Calculated properties

orthorhombic NaCaTa$_{2}$O$_{6}$ [Pmn2$_{1}$]
functional: DFT-r2SCAN
bulk modulus: 167 GPa

triclinic AlCr$_{12}$Rh$_{7}$O$_{48}$ [P1]
functional: r2SCAN+U
bulk modulus: 40 GPa

olivine-type Ca$_{2}$GeS$_{4}$
functional: r2SCAN+rVV10
bulk modulus: 46 GPa

orthorhombic NbZnSi [Cmcm]
functional: r2SCAN+D4
bulk modulus: 146 GPa

cubic LiCaPtSb [F$\bar{4}$3m]
functional: r2SCAN+rVV10
bulk modulus: 79 GPa

orthorhombic Ra$_{3}$SiO [Pnma]
functional: DFT-r2SCAN
bulk modulus: 36 GPa

cubic WFe$_{2}$Zn [Fm$\bar{3}$m]
functional: DFT-r2SCAN
bulk modulus: 181 GPa

tetragonal CaYTe$_{2}$ [P4/mmm]
functional: DFT-r2SCAN
bulk modulus: 53 GPa

cubic K$_{2}$LiCoH$_{6}$ [Fm$\bar{3}$m]
functional: r2SCAN+rVV10
bulk modulus: 36 GPa

monoclinic CdTe$_{3}$ [C2/c]
functional: r2SCAN+rVV10
bulk modulus: 26 GPa

rhombohedral Pt$_{7}$Hf$_{6}$SnS$_{28}$ [R$\bar{3}$]
functional: r2SCAN+rVV10
bulk modulus: 41 GPa

monoclinic CrTaO$_{4}$ [P2/m]
functional: r2SCAN+U
bulk modulus: 184 GPa
observed: CrTaO4 (alloy, P42/mnm): bulk modulus 181 GPa

orthorhombic Sr$_{3}$SiO [Pnma]
functional: DFT-r2SCAN
bulk modulus: 50 GPa

orthorhombic Be$_{8}$GeSi$_{2}$As$_{2}$Se$_{7}$ [Pmn2$_{1}$]
functional: DFT-r2SCAN
bulk modulus: 80 GPa

brannerite-type ZnV2O6 [C2/m]
functional: DFT-r2SCAN
bulk modulus: 60 GPa
observed: bulk modulus 129 GPa (monoclinic ambient phase, 300 K, high-pressure synchrotron powder XRD)

cubic Sn$_{3}$As$_{3}$P [I2$_{1}$3]
functional: r2SCAN+rVV10
bulk modulus: 46 GPa

orthorhombic W$_{3}$O$_{8}$ [Pbam]
functional: DFT-r2SCAN
bulk modulus: 209 GPa

SiC2 [P42/mmc]
functional: DFT-r2SCAN
bulk modulus: 150 GPa

tetragonal K$_{3}$As$_{6}$P [P4$_{1}$]
functional: r2SCAN+rVV10
bulk modulus: 16 GPa

CuCl2 [Pnnm]
functional: r2SCAN+rVV10
bulk modulus: 26 GPa

hexagonal Ti$_{2}$B$_{2}$C [P6$_{3}$/mmc]
functional: DFT-r2SCAN
bulk modulus: 255 GPa

FeCo3Ni4 [Amm2]
functional: DFT-r2SCAN
bulk modulus: 219 GPa

rhombohedral Li$_{2}$BeNb$_{4}$O$_{8}$ [R$\bar{3}$m]
functional: DFT-r2SCAN
bulk modulus: 175 GPa

monoclinic Li$_{2}$SnO$_{3}$ [C2/m]
functional: r2SCAN+rVV10
bulk modulus: 103 GPa

cubic BaCuZn$_{12}$ [Fm$\bar{3}$c]
functional: DFT-r2SCAN
bulk modulus: 85 GPa

tetragonal CaYCu$_{2}$O$_{4}$ [I4/mmm]
functional: DFT-r2SCAN
bulk modulus: 152 GPa

hexagonal ZrRhSi [P$\bar{6}$2m]
functional: DFT-PBEsol
bulk modulus: 199 GPa

AgNi2PdO4 [C2/m]
functional: DFT-r2SCAN
bulk modulus: 182 GPa

CdMn7In16O32 [Cm]
functional: r2SCAN+U
bulk modulus: 149 GPa

orthorhombic PtCu$_{5}$Zn$_{3}$ [Imm2]
functional: DFT-r2SCAN
bulk modulus: 154 GPa

orthorhombic Sm$_{3}$ThP$_{4}$ [Cmmm]
functional: DFT-r2SCAN
bulk modulus: 95 GPa

orthorhombic Cd$_{4}$PTe$_{2}$I [Pmn2$_{1}$]
functional: r2SCAN+rVV10
bulk modulus: 39 GPa